Calculated properties

PBEsol gives Ba3In2O6 in I4/mmm (+2% uniaxial strain along [110], other dimensions held) a calculated E$_{gap}$ of 0.9 eV. In experiments on unstrained Ba3In2O6 (tetragonal, I4/mmm), the band gap is 2.8 eV (powder).

r²SCAN gives orthorhombic ordered Ta$_{3}$Te$_{1.5}$S$_{0.5}$ in Amm2, No. 38 (-3% [010] uniaxial strain) a calculated E$_{gap}$ of 0.0 eV.

HSE06 gives W2Ru2CN in Pm a calculated E$_{gap}$ of 0.0 eV.

r²SCAN predicts that LaAgCu4 in F-43m has a calculated E$_{gap}$ of 0.0 eV.

optB86b-vdW predicts that tetragonal Cu$_{4}$La$_{4}$O$_{4}$SSe$_{3}$ in P4mm, No. 99 has a calculated E$_{gap}$ of 1.5 eV.

r²SCAN predicts that monoclinic AgCuLa$_{2}$Ca$_{2}$P$_{4}$ in Cm, No. 8 has a calculated E$_{gap}$ of 0.4 eV.

r²SCAN+D3(BJ)-ATM gives Mg2GeSe4 in Fd-3m (at 3 GPa) a calculated E$_{gap}$ of 0.0 eV. In the lab, Mg2GeSe4 (orthorhombic, Pnma) at ambient pressure shows a band gap of 2.02 eV (single crystal).

PBEsol predicts that tetragonal Ta$_{2}$ZnSe$_{6}$ in P4$_{2}$/mnm, No. 136 has a calculated E$_{gap}$ of 0.0 eV.

HSE06 gives BaNiSn3 in I4mm (on the lattice of SrNiSn3) a calculated E$_{gap}$ of 0.0 eV.

LDA gives orthorhombic SnSi$_{3}$CGe$_{3}$ in Amm2, No. 38 a calculated E$_{gap}$ of 0.0 eV.

r²SCAN+rVV10 predicts that rhombohedral ZrNiO$_{3}$ in R-3, No. 148 ((10-10)-plane biaxial strain: +0.5%) has a calculated E$_{gap}$ of 2.6 eV.

N12 gives rhombohedral Mg$_{3}$Ba$_{3}$Sb$_{2}$AsH$_{3}$ in R3, No. 146 a calculated E$_{gap}$ of 1.4 eV.

r²SCAN+SOC predicts that Ba4SbP in P4/mmm (on the lattice of Ba4AsP) has a calculated E$_{gap}$ of 0.0 eV.

MS0 gives MoAs2 in Cmc21 a calculated E$_{gap}$ of 0.0 eV. Experiment gives MoAs2 (C2/m) a band gap of 0 eV (a metal, no gap).

MS-B86bl predicts that trigonal Al$_{7}$Cu$_{2}$ in P-31m, No. 162 has a calculated E$_{gap}$ of 0.0 eV.

AM05 predicts that tetragonal Ru$_{3}$Zr$_{2}$Hf in P4/mmm, No. 123 has a calculated E$_{gap}$ of 0.0 eV.